Computed values

As2Sb2Se3Te3, sheet; LDA (remark: doubtful); E_vac − E_VBM: 5.30 eV
ordered W0.5Mo0.5S2, atomically thin sheet; SevenNet-0 (machine-learned potential) (remark: doubtful); formation energy from the elements: -0.85 eV per atom
Mo3Ni (#221); EAM (force field); B0: 106 GPa
ZrNbN2 (#123), +2% uniaxial strain along [001]; LDA; computed band gap: 0.00 eV
trigonal Te (#152), -1.5% biaxial strain in the (10-10) plane; r2SCAN+D4 (remark: without LO-TO splitting); top zone-centre optical mode: 142 cm⁻¹; vs measured: unstrained Te (P3221): highest zone-centre phonon 141 cm⁻¹ (Raman at room temperature)
ZrCrCN (R3m), at 5 GPa; PBE; cell parameter a: 3.158 Å; c lattice constant: 14.68 Å; density: 6.650 g cm⁻³; average nearest-neighbour interatomic distance: 2.149 Å; avg. NN distance at the Zr site (6 neighbors): 2.259 Å
HfTe2 (#164), +2% biaxial strain in the (0001) plane, other dimensions held; PBE+rVV10L; N(E) within ~0.2 eV of EF: 0.241 states/eV per atom; average Fermi velocity: 4.006 10⁵ m/s; E(ε) − E(0): 5.873 meV atom⁻¹; mean in-plane stress σ∥ (positive = tensile): 1.567 GPa
NaCl-type LiH; PBE (remark: without LO-TO splitting); top zone-centre optical mode: 591 cm⁻¹; vs measured: highest zone-centre phonon 590.4 cm⁻¹ (zone-centre TO phonon)